1. MoSi2-type Ti2Zn (space group I4/mmm): DFT-HSE06 volume 16 Å3/atom
2. Ca₂RhNiZn (space group Imm2, #44): DFT-PBEsol volume 19 Å3/atom
3. ordered FrKBr₁.₅Cl₀.₅ (space group Pm, #6): DFT-HSE06 volume 43 Å3/atom
4. Ca₆Se₃Te₂S (space group C2/m, #12): DFT-r2SCAN volume 28 Å3/atom
5. ordered Hg₀.₅Zn₀.₅Se₀.₅S₀.₅ (space group Cc, #9), uniaxial strain ε = +1.2% along [010]: DFT-r2SCAN volume 24 Å3/atom
6. Nb₅Mn (space group P4/mmm, #123): r²SCAN+rVV10 volume 17 Å3/atom
7. ordered Mg₀.₅Zn₁.₅GeO₄ (space group R3̄m, #166): DFT-PBEsol volume 10 Å3/atom
8. Ca₂MgSbAs (space group Cmc2₁, #36): PET-OMat-S (machine-learned potential) volume 28 Å3/atom
9. Zr₂Pd₂AlSb (space group I4̄2d, #122): r²SCAN+rVV10 volume 20 Å3/atom
10. ordered Ta₀.₅Nb₀.₅W (space group Fm3̄m, #225): LAK volume 18 Å3/atom
11. cadmium selenide (CdSe) (space group P6₂22, #180): PET-OMat-S (machine-learned potential) volume 27 Å3/atom; vs measured: CdSe (P63mc): volume = 28.05 Å³/atom (diffraction)
12. ScZrZn2 (space group Amm2): DFT-PBEsol volume 18 Å3/atom
13. Y₂TiNbSi₂ (space group P4̄m2, #115): DFT-PBEsol volume 20 Å3/atom
14. ScInBiO₂ (space group I4mm, #107), (001) in-plane biaxial strain of -1.2%: rMS-RPBEl volume 18 Å3/atom
15. Ir₃In₂Al (space group P4/mmm, #123), (001) in-plane biaxial strain of +3.6%: PET-OMat-S (machine-learned potential) volume 16 Å3/atom
16. Sr₃Sc₂O₅S (space group P4/mmm, #123): MACE-MPA-0 (machine-learned potential) volume 17 Å3/atom
17. anatase titanium dioxide: PET-OMAD-S (machine-learned potential) volume 11 Å3/atom; vs measured: volume = 11.36 Å³/atom (diffraction)
18. lithium tetrachlorogallate (LiGaCl₄) (space group I4̄, #82): BEEF-vdW (remark: doubtful: it relaxed to a cell whose proportions differ from the given one's by over 8%) volume 28 Å3/atom
19. niobium nitride (NbN) (space group P6̄2m, #189): DFT-PBEsol volume 11 Å3/atom; vs measured: NbN (Fm-3m): volume = 10.47 Å³/atom (diffraction)
20. L12 ZrPt₃: DFT-HSE06 volume 16 Å3/atom; vs measured: volume = 15.88 Å³/atom (diffraction)
21. alpha-PbO2-type SnO2 (space group Pbcn), +2.4% biaxial strain in the (001) plane: DFT (LDA) volume 12 Å3/atom; vs measured: unstrained SnO2 (P42/mnm): volume = 11.91 Å³/atom (diffraction)
22. AgCuHgSnTe₄ (space group I4̄, #82), at p = 8 GPa: DFT-HSE06 volume 28 Å3/atom
23. indium monosulfide (InS) (space group R3m, #160), (0001) in-plane biaxial strain of -2.4%: rev-vdW-DF2 volume 26 Å3/atom; vs measured: unstrained InS (Pnnm): volume = 23.29 Å³/atom (diffraction)
24. ordered Cd₀.₇₅Zn₀.₂₅S₀.₅Te₀.₅ (space group P3m1, #156), at p = 3 GPa: DFT-r2SCAN volume 27 Å3/atom
25. Hf₃TaO (space group Pm3̄m, #221), uniaxial strain ε = +3% along [110]: DFT-PBEsol volume 17 Å3/atom
26. Sc₂OS₂ (space group Cmc2₁, #36): MACE-MPA-0+D3(BJ) (machine-learned potential) volume 16 Å3/atom
27. ordered Pt₅Si₀.₅Ge₀.₅ (space group P1̄, #2): DFT-HSE06 volume 15 Å3/atom
28. Cu₂CdSiS₄ (space group Pmn2₁, #31), at p = 5 GPa: DFT-r2SCAN volume 18 Å3/atom; vs measured: Cu2CdSiS4 (Pmn21) at ambient pressure: volume = 19.24 Å³/atom (diffraction)
29. Ga₂AlN₃ (space group I4̄m2, #119), (110) in-plane biaxial strain of -2.25%: PBEsol+D3(BJ) volume 11 Å3/atom
30. MnZnGe (space group I4/mmm): DFT-PBEsol volume 14 Å3/atom
31. RbHgAlF₆ (space group P312, #149): DFT-PBEsol volume 18 Å3/atom
32. CaAgP (space group P6₃/mmc, #194): DFT-PBEsol volume 20 Å3/atom; vs measured: CaAgP (P-62m): volume = 19.93 Å³/atom (diffraction)